Calculated properties

monoclinic CoPt3Ge4 [No. 6], (001) biaxial strain, ε = +2.25% / DFT (PBE) / calculated band gap: 0.00 eV
K6ZnS4 [P63mc], -0.75% uniaxial strain along [11-20] / HSE06@PBE / calculated band gap: 3.07 eV
NbWS2Se2 [P-6m2] / r²SCAN+rVV10 / density of states within about 0.2 eV of the Fermi level: 0.473 states/eV per atom
tetragonal strontium aluminum tantalate (Sr2AlTaO6) [No. 123] / SevenNet-l3i5 (machine-learned potential) / energy of formation: -3.02 eV per atom
hexagonal dicalcium germanide (Ca2Ge) [No. 194], at 4 GPa / DFT-LDA / density of states within about 0.2 eV of the Fermi level: 0.087 states/eV per atom
orthorhombic InAgO [No. 67] / DFT-LDA (remark: doubtful: it relaxed to a cell whose proportions differ from the given one's by over 8%) / energy of formation: -0.47 eV per atom
trigonal Sn2SiGe3 [No. 156] / DFT (PBE) / lattice constant a: 4.221 Å / lattice constant c: 21.12 Å / density: 4.928 g/cm³ / mean distance to the nearest neighbour: 2.552 Å
cubic potassium niobate / MACE-MPA-0 (machine-learned potential) / energy relative to the P4mm structure: 10.93 meV/atom
trigonal ZrPCl [No. 156], (0001) biaxial strain, ε = +0.8% / PBE+D3(BJ) / static permittivity: 21.6
trigonal AuCuSn2 [No. 164], [0001] axis strained uniaxially by -3.6% / RPBE / density of states within about 0.2 eV of the Fermi level: 0.310 states/eV per atom / mean Fermi velocity: 11.61 10⁵ m/s
cubic VPd3 [No. 221] / SCAN / energy of formation: -0.28 eV per atom
orthorhombic Ta2W3Ge2Si8 [No. 42], (001) biaxial strain, ε = +2% / DFT (PBEsol) / density of states within about 0.4 eV of the Fermi level: 0.257 states/eV per atom / energy relative to the unstrained cell: 15.40 meV/atom / mean in-plane stress, positive in tension: 8.488 GPa
tetragonal ordered AlSb0.5As0.5 [No. 115] / PET-OMAD-S (machine-learned potential) / bulk modulus: 58 GPa
cubic GeC7 [No. 215] / DFT (PBE) / volume: 7.3 Å³ per atom
rhombohedral ordered Sn0.5Ge0.5 [No. 166] / rev-vdW-DF2 / volume: 30.8 Å³ per atom
rhombohedral Sb2SSeTe [No. 160], (0001) biaxial strain, ε = -1.5% / PBE0 (remark: doubtful: the step to a band edge, which was taken from another method's bands, may not hold here) / calculated band gap: 0.90 eV
tetragonal PdNi6Al [No. 123], (001) biaxial strain, ε = +1.6% / DFT (PBEsol) / lattice constant a: 3.619 Å / lattice constant c: 6.922 Å / density: 8.894 g/cm³ / mean distance to the nearest neighbour: 2.486 Å / shortest distance from Pd to its first shell of neighbours: 2.539 Å / longest distance from Pd to its first shell of neighbours: 2.559 Å
η-MgZn2 / DFT (r2SCAN) (remark: doubtful) / density of states within about 0.4 eV of the Fermi level: 0.245 states/eV per atom
monoclinic SnHfSiO6 [No. 3], [010] axis strained uniaxially by +1.5% / DFT-LDA / volume: 19.6 Å³ per atom
orthorhombic Fe4ZnB4Si [No. 65], ferromagnetic / LAK / net moment: 0.61 μB per atom
rhombohedral PbCdSSe [No. 160], biaxially strained by +3% in the (0001) plane, cell otherwise fixed / PBE0 / calculated smallest direct gap: 2.134 eV
FeTe, sheet, on the lattice of FeSe / DFT (PBE) / mean distance to the nearest neighbour: 2.581 Å / height between the outermost atoms: 3.621 Å / mean distance from the Te site to its 4 nearest neighbours: 2.581 Å
half-Heusler yttrium platinum bismuthide, uniaxial ε_[001] = +1.6%, ε⊥ = 0 / PW91 (remark: without LO-TO splitting) / top optical phonon: 151 cm⁻¹
β-copper(I) tetraiodomercurate(II) / GFN1-xTB (tight binding) / volume: 33.5 Å³ per atom [expt.: volume = 32.45 Å³/atom (diffraction)]
rhombohedral Y5Al2N7 [No. 166] / PET-MAD-S 1.6 (machine-learned potential) / energy of formation: -1.65 eV per atom
monoclinic Sr3Mg3N4 [No. 10], lattice fixed to that of Ca3Mg3N4 / PET-OMat-S (machine-learned potential) / shear modulus (Hill average): 37.40 GPa / Young's modulus (Hill average): 100.9 GPa / Poisson's ratio (Hill average): 0.349 / longitudinal speed of sound in a polycrystal: 6.326 km/s / transverse speed of sound in a polycrystal: 3.050 km/s / elastic Debye temperature: 403.6 K
orthorhombic Ba2SnTiO6 [No. 38] / DFT (PBE) / energy of formation: -2.64 eV per atom
MgP2SnS6, 2D sheet, biaxially strained in plane by +1.6% / DFT (PBEsol) / electron affinity: 3.97 eV
tetragonal GaBAs2 [No. 115], lattice fixed to that of AlBAs2 / PET-OMAD-S (machine-learned potential) / elastic constant C44: 66.17 GPa / Poisson's ratio (Hill average): 0.238 / longitudinal speed of sound in a polycrystal: 5.493 km/s / transverse speed of sound in a polycrystal: 3.222 km/s / elastic Debye temperature: 405.5 K
ilmenite (TiFeO3) / PBE+U / net moment: 0.00 μB per atom
trigonal ordered Cd0.5Zn0.5S [No. 156] / DFT-LDA / calculated smallest direct gap: 1.088 eV
orthorhombic PHF2 [No. 19], (001) biaxial strain, ε = -1% / rev-vdW-DF2 / energy relative to the unstrained cell: 0.230 meV/atom / mean in-plane stress, positive in tension: -0.239 GPa